Simulation summary

At the PET-OMat-S (machine-learned potential) level, Pb₅Sn₂Si (R3m) shows a K0 of 31 GPa. According to GGA-PBEsol, CaHfF6 (Fm-3m) (remark: doubtful: two programs disagree under PBEsol) has a heat of formation of -3.92 eV/atom. According to PET-MAD-S 1.6 (machine-learned potential), ordered Sc₀.₅Ga₀.₅N (P3m1) (-3% [11̄00] uniaxial strain) has a cell volume per atom of 12.7 Å³ per atom. According to optB86b-vdW, SnPdS₄ (C2/m) has a cell volume per atom of 20.5 Å³ per atom. At the GGA-PBEsol level, Pb₃Ge₅ (Amm2) (biaxially strained by +1.5% in the (010) plane) shows a DOS near EF (about ±0.2 eV) of 0.246 states/eV per atom, a strain energy Es of 2.229 meV per atom and a mean in-plane stress (negative in compression) of 0.630 GPa. At the GFN1-xTB (tight binding) level, AlGaInP₃ (Imm2) shows a Debye temperature ΘD from the average sound velocity of 353.3 K. According to GGA-PBEsol, TaNO (I41md) (+1.5% biaxial strain in the (001) plane, other dimensions held) has an ε(0) of 45.2. At the r²SCAN level, Al₂In₅P₄As₃ (R3m) shows a D_calc of 4.583 g cm⁻³, an average distance from each atom to its closest neighbor of 2.505 Å, an a-axis length of 4.147 Å, a unit-cell parameter c of 71.27 Å and an avg. NN distance at the In site (4 neighbors) of 2.571 Å. According to DFT-LDA, ordered Ba₀.₅Sr₁.₅MgSbAs (Cm) has an average electron effective mass of 0.33 m_e. According to GGA-PBEsol, GaNiPdZr (F4̄3m) has a minimum optical phonon frequency ω_min at the Γ point (imaginary modes negative) of 77.33 cm⁻¹. According to HSE, In3AlSbAs3 (Amm2) has a calculated lowest direct band-gap energy E_dir of 0.591 eV and a directionally averaged hole effective mass (harmonic mean) of 0.108 m_e. According to r²SCAN+rVV10, AgPtW₆ (Pm3̄) has a heat of formation of 0.30 eV/atom. According to r²SCAN, Zn₃Pt₃ZrHf₂ (Amm2) has a heat of formation of -0.89 eV/atom. At the GW (G₀W₀@r²SCAN) level, wurtzite MgSe (biaxially strained by -1.2% in the (101̄0) plane) shows a calculated bandgap of 4.52 eV. Measurements on unstrained MgSe (zincblende, F-43m) find a band gap of 4.0 eV. According to GFN1-xTB (tight binding), ordered Si₀.₁₂₅Ge₀.₈₇₅ (P4̄m2) (-3% strain along the [110] axis, no transverse cell relaxation) (remark: without LO-TO splitting) has a highest phonon wavenumber at q = 0 (without LO–TO splitting) of 333 cm⁻¹. At the GGA-PBEsol level, Al₂Ga₃Y (P3̄m1) (remark: without LO-TO splitting) shows a highest phonon wavenumber at q = 0 (without LO–TO splitting) of 269 cm⁻¹. According to GGA-PBEsol, Al2PAs (P3m1) has a minimum optical phonon frequency ω_min at the Γ point (imaginary modes negative) of 82.77 cm⁻¹, an average ε∞ of 8.917 and a n_avg (long-wavelength limit, mean over directions) of 2.986. At the GGA-PBEsol level, ZnHgS2 (Pmn21) (-1.5% biaxial strain in the (001) plane) shows a cell volume per atom of 23.1 Å³ per atom. At the GGA-PBEsol level, Ru₆GeSi₂ (P6̄) (remark: without LO-TO splitting) shows a highest phonon wavenumber at q = 0 (without LO–TO splitting) of 467 cm⁻¹. According to HSE, ZnAuNb₄C₂ (P6̄m2) has a DOS near EF (about ±0.2 eV) of 0.447 states/eV per atom. At the PET-OMAD-S (machine-learned potential) level, BiLa₄AsSb₂ (P2/m) (remark: without LO-TO splitting) shows a highest phonon wavenumber at q = 0 (without LO–TO splitting) of 145 cm⁻¹. At the PET-MAD-S 1.6 (machine-learned potential) level, ordered SnSb₁.₅As₁.₅ (Fmm2) shows a heat of formation of 0.00 eV/atom. At the r²SCAN level, Ta3NbN4O4 (Cm) shows an ε(0) of 40.9. According to rMS-RPBEl, W₅Ti₄ (P3̄m1) has a heat of formation of 0.03 eV/atom. According to PBE0, ordered Sn₀.₁₂₅Si₀.₈₇₅ (I4̄2m) (at 2 GPa) has a calculated bandgap of 1.58 eV. At the r²SCAN level, LuBi₂O₄F (C2/m) shows an average electron effective mass of 0.42 m_e. According to HSE06+D3(BJ), InTe (R3̄m) has a calculated bandgap of 0.94 eV. In the lab, InTe (tetragonal TlSe-type, I4/mcm) shows a band gap of 0.4 eV (77 K, scanning tunnelling spectroscopy). At the HSE level, ordered Rb₀.₅Na₀.₅LiSe (P4mm) shows a calculated bandgap of 2.91 eV. According to GGA-PBEsol, YRbTe₂ (R3m) has an ε(0) of 13.1. At the MACE-MPA-0 (machine-learned potential) level, PtMo (Amm2) shows a minimum optical phonon frequency ω_min at the Γ point (imaginary modes negative) of 73.47 cm⁻¹. At the HSE level, SnAg₂MgTe₄ (I4̄) (+2.4% strain along the [100] axis, no transverse cell relaxation) shows a minimum optical phonon frequency ω_min at the Γ point (imaginary modes negative) of 32.68 cm⁻¹. According to PET-OMat-S (machine-learned potential), LaHfC (Pmmn) has a heat of formation of -0.45 eV/atom.